Simulation summary

In the lab, HfO2 (PbCl2 type, Pnma) shows a bulk modulus of 340 GPa. LDA gives cubic hafnium oxide in Fm-3m, no. 225 a bulk modulus K of 289 GPa.
LDA gives GeGa2Te4 in R-3m, no. 166 a V/N of 25.9 A^3/atom.
Measurements on unstrained ZnO (P63mc) find an electronic permittivity of 3.7. Measurements on unstrained ZnO (wurtzite, P63mc) find a refractive index of 2.029 (300 K, one of two principal indices). PBEsol gives zinc oxide in P42/mnm, no. 136 (biaxial ε_∥ = +2%, (001) plane) (remark: doubtful) a wavenumber of the lowest-lying optical phonon at the Brillouin zone centre (negative if imaginary) of 59.00 cm-1, a one-third of the trace of the high-frequency dielectric tensor of 5.551 and a n_avg (long-wavelength limit, mean over directions) of 2.356.
r²SCAN+D3(BJ) predicts that the scandium aluminum oxide ScAl3O6 in R-3, no. 148 has a calculated VBM–CBM gap of 5.60 eV.
Measurements on unstrained LiCl (Fm-3m) find an optical gap of 8.6 eV (lowest absorption peak). B3LYP+D3(BJ) predicts that B1 lithium chloride (biaxial ε_∥ = +3%, (110) plane) has a calculated direct band gap of 7.982 eV.
When CdTe (F-43m) is measured, the volume is 34.01 Å³/atom (diffraction). LDA predicts that cadmium telluride in I4/mmm, no. 139 has a V/N of 25.9 A^3/atom.
MS2 predicts that NbReS4 in P-6m2 (at 6 GPa) has a DOS within ~0.2 eV of E_F of 0.687 states/eV per atom.
PBEsol predicts that InGaPAs in R3m, no. 160 (biaxial ε_∥ = +3.6%, (0001) plane) (remark: doubtful: the gap is so narrow that the bands may be crossed or inverted) has a calculated direct band gap of 0.100 eV.
LDA (VWN) predicts that cubic strontium zirconate in Pm-3m, no. 221 has a calculated VBM–CBM gap of 3.20 eV.
MACE-MPA-0 (machine-learned potential) predicts that the cobalt palladium gallium nitride Co6PdGaN2 in P4/mmm, no. 123 has an E_f of -0.10 eV per atom.
PBE predicts that FeCoNi2 in Pmm2 has a DOS within ~0.2 eV of E_F of 0.747 states/eV per atom, a spin polarisation in the vicinity of the Fermi level of -59.39 % and a maximum site-projected spin moment of 2.866 Bohr magnetons.
PET-MAD-S 1.6 (machine-learned potential) gives WMoGeSi3 in Cm a V/N of 13.7 A^3/atom.
PBEsol gives Ti2N2O in Cmc21 (remark: doubtful: it includes the strain energy of another functional's geometry) an E_f of -1.90 eV per atom.
Experiment gives unstrained Cu2FeSnS4 (P-42m) a volume of 19.84 Å³/atom (diffraction). PBE predicts that CFTS in Fmm2, no. 42 (biaxial ε_∥ = +3%, (001) plane) has a V/N of 20.5 A^3/atom.
PBEsol gives β-Ga2O3 in C2/m a shortest interatomic distance involving Ga of 1.839 angstrom.
PBE+D3(BJ) gives Bi2Sb2Se3Te3 in R3m (-3% biaxial strain in the (0001) plane) a strain-induced change in total energy of 13.82 meV/atom and a mean in-plane stress σ_∥ (positive = tensile) of -2.552 GPa.
WC predicts that the strontium vanadium molybdenum oxide Sr3VMoO7 in I4mm, no. 107 has a DOS within ~0.4 eV of E_F of 0.330 states/eV per atom and a spin polarisation in the vicinity of the Fermi level of 28.43 %.
r2SCAN predicts that the indium aluminum antimonide InAl2Sb3 in I-4m2, no. 119 (using the GaAl2Sb3 cell parameters) (remark: without LO-TO splitting) has a maximum zone-center phonon frequency (no LO-TO splitting) of 350 cm-1.
PBE predicts that α-sodium disulfide ([11-20] axis strained uniaxially by +1%) (remark: doubtful: it includes the strain energy of another functional's geometry) has a strain-induced change in total energy of -0.306 meV/atom.
Experiment gives HgS (F-43m) a volume of 25.05 Å³/atom (diffraction). PET-OMat-S (machine-learned potential) gives rock-salt mercury sulfide in Fm-3m, no. 225 a V/N of 21.7 A^3/atom.
HSE06 gives ZrCoBi in F-43m a calculated VBM–CBM gap of 1.31 eV.
PBEsol predicts that Ge3Si2C3 in Pm (+1.6% biaxial strain in the (100) plane) has a DOS within ~0.2 eV of E_F of 0.051 states/eV per atom, a strain-induced change in total energy of 4.655 meV/atom and a mean in-plane stress σ_∥ (positive = tensile) of 3.681 GPa.
PBEsol predicts that LiNbO3-type manganese metastannate ((0001) plane strained biaxially by -4.5%, remaining dimensions unchanged) has a maximum site-projected spin moment of 4.227 Bohr magnetons, a strain-induced change in total energy of 73.00 meV/atom and a mean in-plane stress σ_∥ (positive = tensile) of -23.83 GPa.
PBEsol predicts that a sheet of VO2 (on the lattice of NbO2) has a wavenumber of the lowest-lying optical phonon at the Brillouin zone centre (negative if imaginary) of -115.7 cm-1.
PET-MAD-S 1.6 (machine-learned potential) gives NiSi2 in Fm-3m (+3% uniaxial strain along [001]) (remark: without LO-TO splitting) a maximum zone-center phonon frequency (no LO-TO splitting) of 342 cm-1.
PBE gives alpha-NaOH in Cmcm (-3% uniaxial strain along [010]) an average transverse strain of 0.222 %.
PBE gives Sr4SiIBr3 in P-43m, no. 215 a V/N of 44.2 A^3/atom.
PBEsol gives antiperovskite Co3AlC (remark: without LO-TO splitting) a maximum zone-center phonon frequency (no LO-TO splitting) of 687 cm-1.
PBE gives intermetallic Ta2WMo2 in I4mm, no. 107 (biaxial ε_∥ = -0.75%, (001) plane) a DOS within ~0.2 eV of E_F of 0.496 states/eV per atom, a strain-induced change in total energy of 2.715 meV/atom and a mean in-plane stress σ_∥ (positive = tensile) of -3.490 GPa.
LDA gives phosphorus in Cmce, no. 64 a DOS within ~0.2 eV of E_F of 0.058 states/eV per atom.
LDA predicts that the vanadium tantalum germanide VTaGe4 in Pmc21, no. 26 ([001] axis strained uniaxially by +2%) has a DOS within ~0.4 eV of E_F of 0.579 states/eV per atom.
Experiment gives unstrained MoN (P63mc) a volume of 10.01 Å³/atom (diffraction). PBE gives delta-MoN in P63mc (+1% uniaxial strain along [0001]) a V/N of 10.2 A^3/atom.